ordered Cd₀.₂₅Zn₀.₇₅O (P4̄m2) by HSE12 => calculated VBM–CBM gap 2.3 eV [measured: Cd0.25Zn0.75O (alloy, P63mc): band gap 2.46 eV (film, near-band-edge luminescence)]
C₆H₁₂N₂S₄Sn (C2/c) by HISS+SOC => calculated VBM–CBM gap 4.0 eV
O₆Sn₂V (P4₂/mnm), at the lattice parameters of MoSn₂O₆ by LAK => calculated VBM–CBM gap 1.0 eV
anticotunnite Mg₂Si by HSEsol => calculated VBM–CBM gap 0.0 eV [measured: Mg2Si (antifluorite, Fm-3m): band gap 0.78 eV (indirect, extrapolated to 0 K, electrical measurements)]
Mg2SnGeP4 (I-4) by AM05 => calculated VBM–CBM gap 1.5 eV
CrMoV₂ (P4/mmm), at the lattice parameters of V₂CrMn by DFT (PBEsol) => calculated VBM–CBM gap 0.0 eV
Ge₂NpRh₂ (I4/mmm), +4.5% [001] uniaxial strain by DFT-LDA => calculated VBM–CBM gap 0.0 eV
AgCoRuV (Pmmm) by DFT (PBEsol) (remark: doubtful) => calculated VBM–CBM gap 0.0 eV
FeMo₂Pt₉ (P4/mmm), at the lattice parameters of Cr₂FePt₉ by BLYP (remark: doubtful) => calculated VBM–CBM gap 0.0 eV
Cu₂HoIr₃ (P6/mmm), at the lattice parameters of HoCo₃Cu₂ by r2SCAN meta-GGA => calculated VBM–CBM gap 0.0 eV
AsGaInP (Pmm2) by GLLB-SC => calculated VBM–CBM gap 0.8 eV
FeIrTa₂V₄ (Pm), +1% [010] uniaxial strain by DFT (PBEsol) => calculated VBM–CBM gap 0.0 eV
C₄F₁₂O₅Sb₂ (C2/c) by r²SCAN+D3(BJ) => calculated VBM–CBM gap 5.0 eV
Hg₂Se₄TeZn₃ (R3m), at 2 GPa by r²SCAN+D4 => calculated VBM–CBM gap 0.2 eV
Hf₈W (I4/mmm) by AM05 => calculated VBM–CBM gap 0.0 eV
B₂BaNa₂O₆Sr (Cm) by HSE06 hybrid DFT => calculated VBM–CBM gap 5.4 eV